First-principles data

PET-OMat-S (machine-learned potential) run on KRuBi2O6 [R3] finished: volume per atom = 15.9 Å³/atom
hybrid DFT (HSE06) run on monoclinic InNbO4 finished: volume per atom = 12.0 Å³/atom [measured: volume 11.96 Å³/atom (diffraction)]
MACE-MPA-0 (machine-learned potential) run on La1 Pd3 [P63/mmc, No. 194] finished: volume per atom = 19.2 Å³/atom [measured: La1 Pd3 (Pm-3m): volume 18.85 Å³/atom (diffraction)]
vdW-DF3-opt1 run on S4 V1 W1 [Cmm2, No. 35] finished: volume per atom = 17.3 Å³/atom
DFT (PBEsol) run on Al2 N8 Sc3 Y3 [R3m, No. 160], -0.75% strain applied along the [1-100] axis finished: volume per atom = 11.6 Å³/atom
DFT (PBEsol) run on Au1 O2 Se1 Tl5 [P4/mmm, No. 123] finished: volume per atom = 27.7 Å³/atom
DFT (r2SCAN) run on Co1 Ru3 Ta4 [I4/mmm, No. 139] finished: volume per atom = 15.5 Å³/atom
PET-OMat-S (machine-learned potential) run on Ge2 Mg4 Pd1 Rh1 [P-6m2, No. 187] finished: volume per atom = 17.9 Å³/atom